Computed values

| Compound | Symmetry | Case | measured | Functional | Remark | Result |
|---|---|---|---|---|---|---|
| ZrNbN2 | P3m1 | - | - | rSCAN | - | theoretical energy gap 0.00 eV |
| LuMnGe2 | Cmmm | - | - | GGA-PBE | - | E_f -0.50 eV/atom |
| TlGeI3 | Cmcm | - | - | WC | - | orientationally averaged effective hole mass (harmonic average) 0.394 mₑ |
| B8 aluminium phosphide | - | ε_biax = +0.5% in the (0001) plane | - | GFN1-xTB (tight binding) | - | volume 17.7 A^3/atom |
| MgFeGa4O8 | F-43m | external pressure of 9 GPa | - | GGA-PBEsol | - | net magnetic moment μ 0.29 μB per atom |
| PbSnO2 | P4mm | - | - | GGA-PBEsol | - | theoretical energy gap 0.62 eV |
| Fe5Co4Ni | Cmmm | - | - | GGA-PBEsol | - | lattice constant a 3.941 angstrom; b-axis lattice constant 19.68 angstrom; c 2.828 angstrom; density ρ 8.688 g/cm3; mean nearest-neighbour distance 2.415 angstrom; minimum first-shell distance around Fe 2.407 angstrom |
| cubic perovskite LiWO3 | Pm-3m | - | - | r²SCAN | - | volume 11.6 A^3/atom |
| ScInSi2O7 | C2 | ε_biax = -2% in the (001) plane | - | SevenNet-l3i5 (machine-learned potential) | - | volume 11.9 A^3/atom |
| L11 CuPt | - | - | - | LAK | - | volume 14.3 A^3/atom |
| VCoSi | F-43m | ε_biax = -3% in the (001) plane | unstrained VCoSi (Pnma): volume 12.23 Å³/atom (293 K, diffraction) | GGA-PBEsol | - | volume 12.4 A^3/atom |
| Zr3Si3N8 | R3 | -1.2% biaxial strain in the (0001) plane | - | PET-OMat-S (machine-learned potential) | - | E_strain 2.823 meV atom⁻¹; average in-plane stress (tensile positive) -3.231 GPa |
| tribarium tungstate | R-3 | ε_biax = +1.6% in the (0001) plane | - | CHGNet 0.3.0 (machine-learned potential) | - | volume 19.5 A^3/atom |
| ordered Cd0.875Zn0.125S0.5Te0.5 | R3m | - | - | GGA-PBEsol | - | E_f -0.44 eV/atom |
| CaY2CrO6 | R-3 | -3% equibiaxial strain in (0001), other strain components zero | - | AM05 | - | DOS within ~0.2 eV of E_F 0.548 states/eV per atom; spin polarisation near the Fermi level 100 %; maximum atom-resolved spin moment 1.878 μB |
| hafnium dioxide | Pca21 | sheared by +1.5% between the [100] and [010] axes | unstrained HfO2 (monoclinic, P21/c): smallest direct gap 5.61 eV (powder, 300 K, diffuse reflectance) | GGA-PBEsol | - | theoretical direct gap E_g,dir 4.666 eV |
| ordered In0.8Al0.2P | R3m | -3% equibiaxial strain in (0001), other strain components zero | - | DFT-LDA | - | E_strain 25.60 meV atom⁻¹; average in-plane stress (tensile positive) -6.099 GPa |
| Sn2GeSeTe2 | P21/m | - | - | GGA-PBEsol | doubtful: it includes the strain energy of another functional's geometry | E_f -0.24 eV/atom |
| ordered Pb2Hf0.5Zr0.5SnO6 | Amm2 | - | - | GGA-PBEsol | - | lattice constant a 8.163 angstrom; b-axis lattice constant 8.204 angstrom; c 8.356 angstrom; density ρ 9.068 g/cm3; mean nearest-neighbour distance 2.127 angstrom; minimum first-shell distance around O 1.978 angstrom |
| Ag2HfMoF12 | Cmmm | [010] axis strained by +2%, remaining dimensions unchanged | - | PBE0 | doubtful: the step to a band edge, which was taken from another method's bands, may not hold here | theoretical energy gap 1.52 eV |
| Sn3MgO4 | Amm2 | ε_biax = +1.6% in the (001) plane | - | PBE+D3(BJ) | - | theoretical direct gap E_g,dir 1.945 eV |
| In2PO5 | P-1 | ε_biax = -1% in the (001) plane | unstrained In2PO5 (P-1): volume 12.28 Å³/atom (diffraction) | GGA-PBEsol | - | volume 12.4 A^3/atom |
| Ga5ScN6 | P3m1 | lattice fixed to that of Ga5AlN6 | - | r²SCAN0 | - | theoretical direct gap E_g,dir 4.440 eV |
| HfSeTe | - | sheet, +2.4% in-plane biaxial strain | - | GGA-PBE | - | E_strain 8.964 meV atom⁻¹; average in-plane stress (tensile positive) 1.317 N/m |